Simulation summary

* ilmenite-type zinc metastannate in No. 148: PET-MAD-S 1.6 (machine-learned potential) bulk modulus B 170 GPa
* Ge7C3 in No. 44: PBEsol (remark: doubtful) density of states within about 0.2 eV of the Fermi energy 0.065 states/eV per atom
* GeTi3O8 in P312, -4.5% uniaxial strain along [0001], other dimensions held: GFN1-xTB (tight binding) lowest zone-centre optic mode frequency (negative when imaginary) -83.01 cm-1
* InGaPAs in No. 160, +1.5% [11-20] uniaxial strain: HSE06@PBE computed bandgap energy 0.59 eV
* GeSi7C8 in No. 156, -1.5% [0001] uniaxial strain: r2SCAN electron effective mass 0.34 m₀
* LiAgF2 in No. 166, -2% [1-100] uniaxial strain: RPBE (remark: doubtful) hole effective mass (harmonic mean over directions) 1.354 m₀
* InGa2BN4 in No. 8, at p = 20 GPa: PBEsol lattice parameter along the a axis 11.16 Å, unit-cell parameter b 2.984 Å, lattice parameter c 5.259 Å, mass per unit volume 6.749 g cm⁻³, average nearest-neighbor distance 1.732 Å, distance from boron to the closest atom in its first coordination shell 1.538 Å
* niggliite (PtSn), -1.5% [0001] uniaxial strain: r2SCAN average volume per atom 20.2 Å³ per atom [observed: unstrained PtSn (P63/mmc): volume 19.78 Å³/atom (diffraction)]